DFT results

formula & symmetry & system & functional & calculated band gap [eV] & experiment \\
\hline
Ca₃Cd₂ & Immm & - & HSE06 & 0.00 & - \\
Nb2WMo & P4mm & - & HSEsol & 0.00 & - \\
In₃GaAs₄ & P4̄m2 & - & HISS & 0.80 & In0.75Ga0.25As (alloy, F-43m): band gap = 0.57 eV (12 K, band-to-band photoluminescence peak) \\
indium orthovanadate & P2/c & with the lattice vectors of InTaO₄ & HSE06 & 2.85 & - \\
Sb₂B₃P₄As & R3m & with the lattice vectors of Al₂B₃P₄As & vdW-DF-C09 & 0.00 & - \\
Ca2Mg3CdSb4 & Cm & - & HSE06@PBE & 1.17 & - \\
CdSc₄P₄S & R3m & - & r2SCAN & 1.73 & - \\
CdI2-type stannic selenide & - & - & optB88-vdW & 0.29 & band gap = 1.02 eV \\
dialuminum tritelluride & Cc & at 1.5 GPa & HSE06 & 2.10 & Al2Te3 (phase not stated) at ambient pressure: band gap = 2.5 eV \\
InGa₅Bi₆ & P3m1 & at 8 GPa & HSE06 & 0.00 & - \\
SrHg₂Ge₂ & I4/mmm & with the lattice vectors of SrHg₂In₂ & PBEsol & 0.00 & - \\
Sr₃Ca₃GeS₈ & R3̄m & - & HSE06 & 1.55 & - \\
Nb₆C₂N & P312 & - & optB88-vdW & 0.00 & - \\
K₃SbTe₄ & I4̄3m & - & r²SCAN0 & 1.90 & - \\
Ta₂ZnAl & Amm2 & (001)-plane biaxial strain: +3% & HSEsol & 0.00 & - \\
IrAl5 & Pmmm & +0.8% biaxial strain in the (010) plane & HSE06 & 0.00 & - \\
CuAgN₂C₂O₂ & C2/m & - & r²SCAN+D3(BJ) & 2.00 & - \\
1T-palladium diselenide & P3̄m1 & - & sX-LDA & 0.00 & PdSe2 (layered pentagonal, Pbca): band gap = 0.5 eV (optical transmission and reflection) \\
YCoAl5 & P4/mmm & +2% uniaxial strain along [100] & r2SCAN & 0.00 & - \\
Ag₄Al₃ & Immm & (001)-plane biaxial strain: -2% & HSE06 & 0.00 & - \\
Mg₄RhAu & P4/mmm & - & SCAN+rVV10 & 0.00 & - \\
YLu3Sb2Te2 & Cm & - & r²SCAN+D3(BJ)-ATM & 0.00 & - \\
Au2S2IBr & P1 & - & HSE06+D3(BJ) & 0.87 & - \\
CsRbCa2As2 & P4mm & - & HSE06 & 1.97 & - \\